Calculated properties

[HSE06@PBE] 3R-molybdenum ditelluride in #160, 2D slab, layer count 2 (remark: doubtful): electron affinity (EA) = 3.50 eV [expt.: MoTe2 (P63/mmc): electron affinity = 4.14 eV (film, 5.6 nm, UPS valence edge combined with the Tauc gap)]
[PET-MAD-S 1.6 (machine-learned potential)] C14 Be2V in P63/mmc, (10-10) surface, 11.3 Å film: surface energy γ = 2.97 J/m^2